Experimentally, GaP0.25As0.75 (alloy) has a refractive index of 3.45 (polycrystal, at 780 nm, 87 K, Se- or Te-doped, n~1e18 cm-3). Experimentally, unstrained GaP0.25As0.75 (alloy) has an electronic permittivity of 10.087 (single crystal, 87 K, infrared optical measurement). Calculations on ordered GaP0.25As0.75 (space group P-4m2, #115) (keeping the Al4PAs3 lattice) with PBEsol (remark: doubtful) yield a mean electronic relative permittivity of 14.25 and a long-wavelength refractive index (mean over directions) of 3.775.
With PBE+D3(BJ), we obtain for WSSe (space group R3m, #160) a density of 8.821 g/cm³, a mean distance to the nearest neighbour of 2.451 Å, a lattice constant a of 3.219 Å, a lattice constant c of 18.56 Å and a mean distance from the W site to its 6 nearest neighbours of 2.471 Å.
As measured, NbYBa2O6 (Fm-3m) has a band gap of 3.8 eV (powder, diffuse reflectance). Calculations on double perovskite NbYBa2O6 with PBEsol yield a calculated smallest direct gap of 2.921 eV.
Calculations on Hg3SeTe2 (space group Imm2, #44) with HSE06 yield a calculated band gap of 0.00 eV.